Task: estimate the HSE06+D3(BJ) result for t-Se ((0001) in-plane biaxial strain of -3%, no out-of-plane cell relaxation).
Answer: calculated smallest direct gap 1.630 eV
As measured, unstrained Se (P3221) has a smallest direct gap of 1.95 eV (at an unstated temperature).

Q: What does evGW@r²SCAN give for the vanadium fluoride VF5 (P4/n) (1.5 GPa)?
A: The calculated smallest direct gap is 9.537 eV.

Q: What does r²SCAN give for C7Si4Ti3 (R3m) ((10-10) in-plane biaxial strain of +2%, no out-of-plane cell relaxation)?
A: The calculated smallest direct gap is 1.450 eV.

Task: estimate the HSE result for the actinium indium fluoride AcInF6 (R-3m) (8 GPa).
Answer: calculated smallest direct gap 7.660 eV

Task: estimate the MS-B86bl result for the indium gallium aluminum antimonide InGa2AlSb4 (I-4).
Answer: calculated smallest direct gap 0.318 eV

Task: estimate the HSE result for the rubidium barium antimonide RbBaSb (F-43m).
Answer: calculated smallest direct gap 1.869 eV

Task: estimate the sX-LDA result for the scandium tantalum nitride ScTaN2 (R3m) (remark: doubtful).
Answer: calculated smallest direct gap 0.513 eV

Q: What does HSE give for ScCuSnS3 (P21/m)?
A: The calculated smallest direct gap is 2.133 eV and the hole mass (harmonic mean over directions) is 0.541 m_e.

Q: What does GGA-PBEsol give for Zr2Pt2GaBi (I-42d)?
A: The calculated smallest direct gap is 0.970 eV.

Q: What does HSE give for AlGaMgSSeTe2 (P1) ((010) in-plane biaxial strain of +1.5%, no out-of-plane cell relaxation)?
A: The calculated smallest direct gap is 2.710 eV.

Q: What does r²SCAN+D3(BJ) give for F3Sb (Ama2) (0.5 GPa)?
A: The calculated smallest direct gap is 5.569 eV.

Q: What does BLYP give for AsGaO4 (Cmmm)?
A: The calculated smallest direct gap is 0.997 eV.

Q: What does HSE give for the barium strontium oxide Ba2SrO3 (Immm) (ε_[010] = -3%, uniaxial)?
A: The calculated smallest direct gap is 3.251 eV.

Task: estimate the LDA result for chalcopyrite GeMgSb2.
Answer: calculated smallest direct gap 0.161 eV

Task: estimate the RS-DDH+SOC result for the sodium silver zirconium selenide NaAg3ZrSe4 (P-43m).
Answer: calculated smallest direct gap 2.966 eV

Task: estimate the PBEsol+D3(BJ) result for body-centered cubic F6S (4 GPa).
Answer: calculated smallest direct gap 5.782 eV